DFT results

Q: What does rVV10 give for C13H6F4O4Se (P212121) (remark: without LO-TO splitting)?
A: The highest phonon wavenumber at q = 0 (without LO–TO splitting) is 3165 cm⁻¹.

Task: estimate the GFN1-xTB (tight binding) result for NbMo3SSe7 (P3m1) ((0001) biaxial strain, ε = -1.6%).
Answer: density of states within about 0.4 eV of the Fermi energy 0.307 states/eV per atom

Q: What does DFT (r2SCAN) give for Ti3V3MoCo (R-3)?
A: The average volume per atom is 14.3 Å³/atom.

Task: estimate the DFT (r2SCAN) result for Au4In3Sn3Sb2 (R3m) ((0001) biaxial strain, ε = +0.5%).
Answer: density of states within about 0.4 eV of the Fermi energy 0.410 states/eV per atom, energy difference ΔE with respect to the unstrained lattice 0.210 meV/atom and direction-averaged in-plane stress σip (positive for tension) 0.194 GPa

Task: estimate the DFT-PBEsol result for CsCrTe2 (R3m) (at 1.5 GPa).
Answer: unit-cell edge length a 4.071 Å, unit-cell edge length c 25.02 Å, D_calc 6.105 g cm⁻³, nearest-neighbor distance averaged over all atoms 2.951 Å, shortest Te nearest-neighbour distance 2.724 Å and distance from Te to its farthest first-shell neighbor 2.733 Å

Task: estimate the MACE-MPA-0 (machine-learned potential) result for SrHg4Ge3 (P4/mmm).
Answer: average volume per atom 25.6 Å³/atom

Q: What does N12 give for ZrRhAu (I4mm)?
A: The E_f is -0.64 eV per atom.

Task: estimate the PET-MAD-S 1.6 (machine-learned potential) result for rock-salt ZnO (Fm-3m) (under uniaxial strain of -0.5% in the [111] direction).
Answer: average volume per atom 9.7 Å³/atom
Measurements on unstrained ZnO (P63mc) find a volume of 11.90 Å³/atom (293 K, diffraction).

Task: estimate the DFT (LDA) result for ScMnSi (P4/nmm).
Answer: E_f -0.64 eV per atom

Task: estimate the DFT-PBEsol result for BaScP2O8 (P-3m1).
Answer: density of states within about 0.4 eV of the Fermi energy 0.659 states/eV per atom

Q: What does PBE0-1/3+SOC give for RbIBr2 (R-3m) (cell parameters taken from KIBr2)?
A: The calculated bandgap is 4.06 eV.

Task: estimate the DFT (r2SCAN) result for GaBSb2 (P-4m2).
Answer: E_f 0.20 eV per atom